First-principles data

- tin zirconium titanium oxide (SnZrTi₂O₈) [Pmm2, #25], P = 3 GPa: DFT-PBEsol lattice constant a 3.444 Å, lattice constant b 3.472 Å, lattice constant c 10.35 Å, density 5.821 g/cm³, mean distance to the nearest neighbour 1.968 Å, shortest distance from Sn to its first shell of neighbours 2.005 Å
- intermetallic LaMn₂Ag₃ [P6/mmm, #191]: DFT-r2SCAN (remark: doubtful: it includes the strain energy of another functional's geometry) formation energy -0.05 eV per atom
- 10H-SiC [P3m1, #156], [1-100] axis strained uniaxially by +1.2%: HSE06@PBE computed smallest direct gap 4.119 eV; vs experiment: unstrained SiC (cubic, F-43m): smallest direct gap 6.0 eV (300 K)
- ordered GeS₀.₂₅Se₀.₅Te₀.₂₅ [Pm, #6], -3% uniaxial deformation along [010], cell otherwise fixed: rev-vdW-DF2 mean distance to the nearest neighbour 2.548 Å, shortest distance from Se to its first shell of neighbours 2.579 Å, longest distance from Se to its first shell of neighbours 2.613 Å
- scandium aluminum arsenide (ScAlAs₂) [P4/mmm, #123]: PET-OMat-S (machine-learned potential) formation energy -0.70 eV per atom
- W4Se7Te [P3m1], -4.5% biaxial strain in the (0001) plane: PET-MAD-S 1.6+D3(BJ) (machine-learned potential) energy relative to the unstrained cell 61.56 meV/atom, mean in-plane stress, positive in tension -10.73 GPa
- molybdenum nitride (MoN) [P6₃/mmc, #194], -1.6% biaxial strain parallel to (0001): PET-OMAD-S (machine-learned potential) energy relative to the unstrained cell 9.637 meV/atom, mean in-plane stress, positive in tension -10.16 GPa
- zinc indium lead oxide (ZnIn₂PbO₆) [P-6m2, #187]: DFT-PBE density 7.233 g/cm³, mean distance to the nearest neighbour 2.097 Å, lattice constant a 3.657 Å, lattice constant c 11.86 Å, mean distance from the Pb site to its 5 nearest neighbours 2.115 Å
- magnesium mercury zinc sulfide (MgHgZnS₃) [P3m1, #156], -1.6% biaxial strain parallel to (0001): DFT-PBEsol (remark: doubtful) static dielectric constant 11.0
- Al3B5N6P2 [P3m1]: r2SCAN+rVV10 hole mass (harmonic mean over directions) 0.120 m_e
- Pt [Fm-3m, #225]: DFT-PBE density of states within about 0.2 eV of the Fermi level 1.885 states/eV per atom, mean Fermi velocity 4.083 10⁵ m/s, shear modulus (Hill average) 56.83 GPa, Young's modulus (Hill average) 158.3 GPa, elastic constant C11 302.4 GPa, elastic constant C12 216.6 GPa; vs experiment: shear modulus 61 GPa (fcc), Young's modulus 170 GPa (fcc), C11 346.7 GPa (fcc, 298 K), C12 250.7 GPa (cubic, single crystal)
- barium calcium chloride (Ba₂CaCl₆) [I4/mmm, #139]: PET-MAD-S 1.6 (machine-learned potential) lowest optical phonon at the zone centre (negative if imaginary) -43.96 cm⁻¹
- europium scandium manganese phosphide (EuScMn₄P₄) [P2/m, #10], [010] axis strained uniaxially by +1.6%: DFT-PBEsol longest distance from P to its first shell of neighbours 2.297 Å, mean transverse strain -0.546 %
- cassiterite (SnO₂), +1.6% uniaxial deformation along [001], cell otherwise fixed: DFT-PBEsol (remark: doubtful) computed band gap 0.79 eV; vs experiment: SnO2 (P42/mnm): band gap 3.6 eV (n-type)
- HfTi3O8 [P-4m2]: HSEsol computed smallest direct gap 3.567 eV
- ordered AlP₀.₅As₀.₅ [P3m1, #156]: GW (G₀W₀@LDA) computed band gap 2.22 eV
- zinc-blende GaBi [F-43m]: DFT (LDA) (remark: without LO-TO splitting) highest zone-center phonon 185 cm⁻¹
- ZrNbF6 [Fm-3m], -1.5% biaxial strain in the (001) plane: PET-OMat-S (machine-learned potential) energy relative to the unstrained cell 5.706 meV/atom, mean in-plane stress, positive in tension -3.333 GPa
- GaAl₆As₅Sb₂ [R3m, #160]: PET-OMat-S (machine-learned potential) lowest optical phonon at the zone centre (negative if imaginary) 34.50 cm⁻¹
- NaNbO₂S [P4/mmm, #123], P = 20 GPa: SCAN electron effective mass 0.25 electron masses
- ordered InP₀.₂₅As₀.₂₅Sb₀.₅ [R3m, #160], -0.5% biaxial strain parallel to (0001): PET-MAD-S 1.6 (machine-learned potential) volume 30.6 Å³ per atom
- Heusler MnPd₂Sb, [001] axis strained uniaxially by +1.6%: MACE-MPA-0 (machine-learned potential) volume 17.0 Å³ per atom; vs experiment: unstrained MnPd2Sb (Fm-3m): volume 16.48 Å³/atom (diffraction)
- cadmium copper oxide (CdCu₃O₄) [P3m1, #156]: DFT-HSE06 computed band gap 0.00 eV
- L10 FeNi [P4/mmm]: DFT-PBEsol volume 10.8 Å³ per atom; vs experiment: volume 11.49 Å³/atom (diffraction)